DFT results

At the MACE-MPA-0 (machine-learned potential) level, AuNi7 (space group Fm-3m) shows a shear modulus (Hill average) of 84.37 GPa, a Young's modulus (Hill average) of 220.7 GPa, an elastic constant C11 of 257.2 GPa, an elastic constant C12 of 158.2 GPa, an elastic constant C44 of 120.6 GPa and a Poisson's ratio (Hill average) of 0.308.
At the DFT-LDA level, Sc3La (space group Cmmm) shows a density of states within about 0.2 eV of the Fermi level of 1.362 states/eV per atom.
In experiments on Nb2O5 (amorphous), the band gap is 3.4 eV. At the sX-LDA level, Nb2O5 (space group Fdd2) shows a calculated band gap of 5.32 eV.
According to GGA-PBEsol, ReNaCl6 (space group R-3) has a formation energy of -0.94 eV/atom.
At the GGA-PBEsol level, AgNiMg2 (space group Fm-3m) (remark: without LO-TO splitting) shows a highest zone-center phonon frequency of 283 cm-1.
According to GGA-PBEsol, Sn6SiO8 (space group F-43m) (+2.25% [110]/[001] shear strain) has an energy relative to the unstrained cell of 0.790 meV/atom and a shear stress of 0.626 GPa.
At the HSE level, CsHSe (space group P21/m) shows a calculated smallest direct gap of 3.706 eV.
According to GGA-PBEsol, TaN (space group Cmcm) has a density of states within about 0.4 eV of the Fermi level of 0.254 states/eV per atom.
At the BEEF-vdW level, HfZrB4 (space group Immm) (on the lattice of HfTaB4) shows a calculated band gap of 0.00 eV.
In the lab, unstrained NiSi (Pnma) shows a volume of 12.15 Å³/atom (diffraction). At the GGA-PBEsol level, B20 NiSi (-2.4% strain applied along the [111] axis) shows a volume of 11.1 Å³/atom.
At the r²SCAN level, Sn3InLu2O6 (space group C2/m) (biaxially strained by -1% in the (010) plane) shows a longest distance from O to its first shell of neighbours of 2.273 Å and a strain normal to the (010) plane of 0.854 %.
At the r²SCAN level, CuLaSeTe (space group R-3m) (remark: without LO-TO splitting) shows a highest zone-center phonon frequency of 184 cm-1.
According to r²SCAN, AlZn2AgS2O2 (space group Fmm2) has a volume of 15.8 Å³/atom.
At the HSE level, NbTaZr2O8F2 (space group P2) (biaxially strained by +2.25% in the (001) plane) shows a volume of 13.6 Å³/atom.
At the optB88-vdW level, NiCuCaP2 (space group I-4m2) shows a volume of 15.0 Å³/atom.
Experimentally, unstrained SnS (Pnma) has a volume of 24.31 Å³/atom (diffraction). According to rev-vdW-DF2, SnS (space group Cmc21) (-4.5% biaxial strain in the (001) plane) has a volume of 23.8 Å³/atom.